DFT results

PET-MAD-S 1.6 (machine-learned potential) gives Ba2PtI in P21/m a Debye temperature from elastic constants of 132.7 K.
PBEsol gives MgCdZnO3 in P3m1 a computed direct band gap of 0.523 eV.
In experiments on La2Zr2O7 (Fd-3m), the volume is 14.26 Å³/atom (diffraction). PBEsol predicts that La₂Zr₂O₇ pyrochlore has an atomic volume of 14.1 Å^3/atom.
SCAN+rVV10 predicts that Ba1 C1 N2 in R-3m, no. 166 (-1% biaxial strain parallel to (0001)) has an atomic volume of 19.9 Å^3/atom.
EAM (force field) gives Fe1 Ta5 in P4/mmm, no. 123 (-1.2% biaxial strain parallel to (100)) an atomic volume of 16.5 Å^3/atom.
B3LYP+SOC predicts that Mg2Cd5STe6 in R3m (+2.4% biaxial strain in the (0001) plane, other dimensions held) has a computed direct band gap of 1.048 eV, a strain energy Es of 10.05 meV atom⁻¹ and a mean in-plane stress σ∥ (positive = tensile) of 1.821 GPa.
GW (G0W0@r²SCAN) predicts that B3 In1 N4 in Cm, no. 8 ((001) biaxial strain, ε∥ = +1%, ε⊥ = 0) has a computed bandgap energy of 1.76 eV.
PBEsol predicts that cubic Ni₄N (-1.6% biaxial strain parallel to (001)) has a net magnetization of 0.26 μB/atom.
In the lab, PtGe (Pnma) shows a = 5.719, b = 3.697, c = 6.084 Å (diffraction, on the paper's own axes). r2SCAN gives MnP-type PtGe in Pnma (+3% biaxial strain in the (001) plane) a unit cell dimension a of 5.949 Å, a cell length b of 3.829 Å, a unit-cell parameter c of 5.935 Å, a ρ_calc of 13.15 g/cc, an average nearest-neighbor distance of 2.489 Å and a shortest center-to-vertex distance in the Pt coordination polyhedron of 2.489 Å.
r2SCAN gives ordered Mo₀.₃₇₅W₀.₆₂₅ in Pmm2, no. 25 an electron-phonon resistivity at 300 K of 15.6 μΩ·cm.
PBEsol predicts that Ag1 P2 Pt5 Y2 in I4mm, no. 107 has a formation energy of -0.89 eV per atom.
PBEsol gives ordered PbGe₀.₅Sn₀.₅ in R-3m, no. 166 a lowest q = 0 optical phonon frequency ν_opt (minus sign if imaginary) of 19.76 1/cm.